Computed values

Crystal & Space group & System & Theory & Result & experimental value \\
\hline
wurtzite beryllium monoxide & P6$_3$mc & external pressure of 20 GPa & PBEsol on HSE06 bands with spin–orbit coupling & electron mobility at 300 K (mean over directions) 323.3 cm²/(V s); electron mobility at 300 K (in the basal plane) 338.6 cm²/(V s); electron mobility at 300 K (along c) 292.6 cm²/(V s) & - \\
PtRb$_2$C$_2$ & P$\bar{3}$m1 & in the unit cell of Cs$_2$PtC$_2$ & GW (G₀W₀@LDA) & calculated band gap 1.39 eV & - \\
tetragonal lanthanum carbide & I4/mmm & -1.2% (001) biaxial strain & r²SCAN & lattice constant a 3.907 Å; lattice constant c 6.586 Å; density 5.383 g/cm³; mean distance to the nearest neighbour 1.742 Å; shortest distance from C to its first shell of neighbours 1.288 Å; longest distance from C to its first shell of neighbours 1.288 Å & unstrained LaC2 (body-centred tetragonal, I4/mmm): a = 3.94, c = 6.572 Å; unstrained LaC2 (tetragonal, I4/mmm): density 5.29 g/cm³ (298 K) \\
MoTiGe$_2$ & P4mm & - & GGA-PBEsol & elastic Debye temperature 455.0 K & - \\
InSnAu$_2$ & P3m1 & - & GGA-PBEsol & calculated band gap 0.00 eV & - \\
rock-salt NaBr & Fm-3m & +1% uniaxial strain along [001] & r²SCAN & energy relative to the unstrained cell 0.287 meV/atom; uniaxial stress, positive in tension 0.454 GPa & - \\
zinc-blende InP & F-43m & -2% uniaxial strain along [111] & LAK & calculated smallest direct gap 1.311 eV & unstrained InP (zincblende, F-43m): band gap 1.34 eV (300 K) \\
Ga2AlP2Sb & I-4m2 & - & WC & hole mass (harmonic mean over directions) 0.159 m_e & - \\
L10 titanium monoaluminide & - & uniaxial strain ∥ [110]: -1% & RPBE & calculated band gap 0.00 eV & unstrained TiAl (phase not stated): band gap 0 eV (metallic, no gap) \\
TiP-type zirconium monoarsenide & - & +3.6% (0001) biaxial strain & GGA-PBE & calculated band gap 0.00 eV & unstrained ZrAs (P63/mmc): band gap 0 eV (metallic, no gap) \\
ZrAu2 & I4/mmm & - & CHGNet 0.3.0 (machine-learned potential) & shear modulus (Hill average) 9.60 GPa; Young's modulus (Hill average) 28.00 GPa; elastic constant C11 112.0 GPa; elastic constant C12 101.2 GPa; elastic constant C13 113.8 GPa; elastic constant C33 197.6 GPa & - \\
PbSb2O6-type strontium metaantimonate & P$\bar{3}$1m & - & GGA-PBEsol & calculated band gap 2.91 eV & band gap 5.0 eV (powder, optical) \\